DFT results

Crystal & Symmetry & Case & Theory & Result & measured \\
\hline
O4UY & R-3m & - & r²SCAN & volume 13 Å^3/atom & - \\
(011)-oriented LiO6SbY2 surface & P2_1/c & - & r²SCAN & valence band maximum below the vacuum level 5.4 eV & - \\
NaU2Hf4P7 & P63/mmc & - & r²SCAN & volume 20 Å^3/atom & - \\
TiNi2Cu & I4/mmm & (100) surface, no spin & r²SCAN & work function φ 4.3 eV & - \\
VF2 & P-3m1 & - & r2SCAN+U+rVV10 & volume 12 Å^3/atom & VF2 (P42/mnm): volume = 12.44 Å³/atom (diffraction) \\
MgCl2·2H2O & C2/m & - & r2SCAN+rVV10 & ΔE_f -1.5 eV/atom & formation enthalpy = -1280 kJ/mol for MgH4(ClO)2 (298.15 K, solution calorimetry) \\
CoGeO4 & Cmmm & - & r²SCAN & largest local moment 0.55 μ_B; μ_0M_s 0.22 T; unsigned degree of spin polarisation at E_F 100 %; energy by which FM order is favored over the best competing order 6 meV per magnetic atom & - \\
CsTi6Mo3C6O6 & P-62m & - & r²SCAN & ΔE_f -1.7 eV/atom & - \\
CaMgTe2 & R-3m & - & r2SCAN+rVV10 & volume 29 Å^3/atom & - \\
K2AlH5 & P4/mmm & (211) surface & r²SCAN & surface formation energy 0.3 J/m^2 & - \\
NiSeS & Imma & (110) surface, no spin & r²SCAN & surface formation energy 0.4 J/m^2 & - \\
F4PrRb & Pnma & ion: F, by: vacancy, directions: 1 & r2SCAN+rVV10 (on a learned potential's structures, which DFT didn't relax again where its forces were small, with any size correction from that potential's own relaxations) & migration energy for vacancy-mediated F diffusion along the most favorable pathway 0.34 eV & - \\